First-principles data

InSbTe₂, Se_Te (5-fold site) in a sheet, 1/16 substitution by v2-sregTM => density of states N(E) averaged over approximately EF ± 0.4 eV 0.297 states/eV per atom
NbCrTe5 (P21/m), (100) surface, 8.8 Å film by r2SCAN => density of states N(E) averaged over approximately EF ± 0.2 eV 0.524 states/eV per atom, spin polarisation of the electronic states near the Fermi level 57.99 %, maximum site-projected spin moment 2.912 μB
orthorhombic ZnGeN2 (Pna21), Au substituting for Zn, 1 in 8 by TPSSh => computed max. energy gap near EF 0.895 eV, computed gap between the highest occupied and lowest unoccupied levels 0.712 eV, cell spin magnetic moment 1 μB, maximum site-projected spin moment 0.358 μB [measured: undoped ZnGeN2 (beta-NaFeO2-type orthorhombic, Pna21): band gap = 3.4 eV (powder, UV-vis diffuse reflectance)]
Ti₆Bi₂N (P3̄m1, #164) by r2SCAN+rVV10+SOC => computed band gap Eg 0.0 eV
Hg₃STe₂ (Cmc2₁, #36), (010) facet, slab thickness = 7.7 Å by LDA (remark: doubtful: it includes the strain energy of another functional's geometry) => surface energy γ 0.2 J m⁻²
SnGe₃Se₈ (C2, #5), I_Se (site 4 of 4), 1/24 substitution by vdW-DF3-opt2 (remark: doubtful: it includes the strain energy of another functional's geometry) => energy of substitution 0.5 eV
Pd₃Au₄Cu (C2/m, #12), (010) facet, slab thickness = 10.0 Å by vdW-DF3-opt1 (remark: doubtful: it includes the strain energy of another functional's geometry) => surface energy γ 1.6 J m⁻²
Rb₂LiAlH₆ (P3̄m1, #164), neutral V_Li, simulation box of 60 atoms by PBEsol (remark: doubtful: the moment doesn't fit the electron count, so bands are partly filled on this k-mesh) => cell spin magnetic moment 0.779 μB, maximum site-projected spin moment 0.039 μB
Ba₄B₂N₄O (Cmce, #64), Al_B, 1/8 substitution by HSE06 => computed max. energy gap near EF 3.192 eV, computed gap between the highest occupied and lowest unoccupied levels 3.192 eV
La₅YIn₆ (C2/m, #12), neutral V_In (next to 6 In, 7 La and 1 Y), 24-atom cell, chemical potentials of the pure elements by PET-MAD-S 1.6 (machine-learned potential) => defect formation energy 1.4 eV
Ba₂OsH₆ (Fm3̄m, #225), (111) facet, slab thickness = 13.8 Å by r2SCAN => computed band gap Eg 2.0 eV
SnGe₃Se₂Te₂ (Cm, #8) by PBEsol => atomic volume 25 Å³/atom
Hf₂GaN (P6₃/mmc, #194), (101̄0) facet, slab thickness = 8.3 Å by rev-vdW-DF2 => vacuum work function 4.1 eV
Bi₂Si₂O₇ (C2/m, #12), Ge_Si, 1/6 substitution by LDA (remark: doubtful: it includes the strain energy of another functional's geometry) => energy of substitution 3.9 eV
BaSrFeO₄ (Cmcm, #63), neutral Fᵢ, simulation box of 28 atoms by r2SCAN => displacement d_max of the most displaced host atom 2.480 Å
TiWO₄ (Pnc2, #30) by vdW-DF-cx (remark: doubtful: it includes the strain energy of another functional's geometry) => ΔHf -2.6 eV per atom